Calculated properties

Formula & Symmetry & Case & measured & Method & Result \\
\hline
AlB2-type uranium disilicide & - & biaxially strained by +2% in the (10$\bar{1}$0) plane & unstrained USi2 (P6/mmm): a = 4.028, c = 3.852 Å (X-ray diffraction); unstrained USi2 (β, hexagonal, P6/mmm): density 9.25 g/cm³ (X-ray) & DFT-PBEsol & lattice parameter c 3.831 Å; ρ 9.202 g/cm³; average nearest-neighbor distance ⟨d$_{NN}$⟩ 2.514 Å; shortest U nearest-neighbour distance 2.955 Å; longest center-to-vertex distance in the U coordination polyhedron 3.024 Å; lattice strain Δd/d$_{0}$ of the (10$\bar{1}$0) planes -1.890 % \\
WO$_{3}$ (tungsten(VI) oxide) & P$\bar{4}$2$_{1}$m, #113 & -2.4% strain applied along the [001] axis & - & DFT (r2SCAN) & lattice parameter c 3.798 Å \\